Calculated properties

DFT (PBEsol) gives B20 MnSi (P213) a volume per atom of 11.2 Å3/atom. When MnSi (P213) is measured, the volume is 11.82 Å³/atom (diffraction).

DFT (PBEsol) gives SrMgZnF6 (P312) (-1% biaxial strain in the (0001) plane) a theoretical smallest valence-to-conduction band gap at the same k-point of 5.362 eV.

r2SCAN+D3(BJ) gives C16H6S6 (C2/c, monoclinic) a lowest ω_opt(Γ) (< 0 if imaginary) of 37.02 cm⁻¹.

HSEsol gives Tl2ZnF4 (I4/mmm, tetragonal) (under biaxial strain of +2% in the (001) plane, other dimensions fixed) a theoretical smallest valence-to-conduction band gap at the same k-point of 4.949 eV and a median photon energy of the optical transitions of 8.786 eV.

DFT (PBEsol) gives Li2YScTe4 (P2/m, monoclinic) (remark: doubtful) an average electron effective mass of 0.42 mₑ.

r2SCAN+D3(BJ) predicts that TaW2ReS8 (Cm, monoclinic) has a DOS within ~0.4 eV of E_F of 0.327 states/eV per atom.

PET-OMat-S (machine-learned potential) predicts that Cr6FePt5 (Immm, orthorhombic) has a modulus of rigidity (Hill average) of 120.7 GPa, a VRH-averaged elastic modulus E of 303.4 GPa, a ν_VRH of 0.257, a v_L (polycrystal) of 5.101 km s⁻¹, an aggregate shear-wave velocity V_S of 2.917 km s⁻¹ and a Debye temperature (elastic) of 409.2 K.

AM05 gives Ca3GeO5 (P-43m, cubic) a lowest ω_opt(Γ) (< 0 if imaginary) of 150.9 cm⁻¹.

MACE-MPA-0+D3(BJ) (machine-learned potential) gives CuC2N3 (Cmcm, orthorhombic) (remark: doubtful: it relaxed to a cell whose proportions differ from the given one's by over 8%) a modulus of rigidity (Hill average) of 13.39 GPa, a VRH-averaged elastic modulus E of 35.34 GPa and a ν_VRH of 0.320.

HSE12s predicts that V2GaC (R-3m) has a DOS within ~0.2 eV of E_F of 0.469 states/eV per atom and a mean Fermi speed of 4.058 10⁵ m/s.

r2SCAN meta-GGA gives Be2Zn3S5 (R3m) (at 2.5 GPa) an average electron effective mass of 0.41 mₑ.

PET-OMat-S (machine-learned potential) gives HfZr3O8 (I-42m, tetragonal) (biaxially strained by +0.75% in the (100) plane) a volume per atom of 11.6 Å3/atom.

r2SCAN meta-GGA predicts that ZnSiO3 (Ibam, orthorhombic) has an a-axis lattice constant of 9.361 Å, a unit-cell parameter b of 10.87 Å, a unit-cell edge length c of 5.475 Å, a mean NN distance of 1.683 Å, a distance from silicon to the closest atom in its first coordination shell of 1.618 Å and a maximum first-shell Si–neighbour separation r_max of 1.626 Å.

r2SCAN meta-GGA gives C40 WSi2 (-1.6% axial strain in the [1-100] direction) an E(ε) − E(0) of 4.676 meV atom⁻¹ and a uniaxial stress (tension positive) of -7.116 GPa.

r2SCAN meta-GGA predicts that D03 Fe3Si (spins antiparallel between neighbouring (110) planes) (remark: doubtful: it includes the strain energy of another functional's geometry) has an energy difference E − E(FM start) of 258.1 meV per Fe atom.

DFT-LDA predicts that C14H12F4At2N2 (P21/c) has a theoretical smallest valence-to-conduction band gap at the same k-point of 2.780 eV.

MN12-L predicts that AlN (Fm-3m) (+0.75% uniaxial strain along [001]) has a directional harmonic mean hole mass ⟨1/m_h*⟩⁻¹ of 0.681 mₑ.

B1WC predicts that CsPbI3 (Cmcm) has a theoretical energy band gap of 3.19 eV.

PET-OMat-S (machine-learned potential) predicts that CaPdSn2 (Cmcm) has a volume per atom of 23.8 Å3/atom.

MVS gives CoCu (P-3m1, trigonal) (external pressure of 10 GPa) a DOS within ~0.2 eV of E_F of 0.611 states/eV per atom, a spin polarization near E_F of -58.23 % and a maximum spin magnetic moment on a single atom of 1.807 μ_B.

HSE06 hybrid DFT gives RbB3S5 (P1) (on the lattice of KB3S5) a mean NN distance of 1.975 Å and a ⟨d⟩ from the Rb site to its 16 NNs of 3.685 Å.

optB86b-vdW gives austenitic FeNi2Ga (↑↑↓↓ spin order) a DOS within ~0.4 eV of E_F of 1.062 states/eV per atom, a maximum spin magnetic moment on a single atom of 2.696 μ_B and a relative energy ΔE (FM start = 0) of 79.86 meV per Fe atom.

revTPSS predicts that GaB4P4Sb (Imm2, orthorhombic) has a DOS within ~0.2 eV of E_F of 0.039 states/eV per atom.

r2SCAN meta-GGA predicts that MgZnO2 (C2/m, monoclinic) (external pressure of 8 GPa) has a maximum first-shell Zn–neighbour separation r_max of 2.119 Å and a (V − V_0)/V_0 of -3.946 %.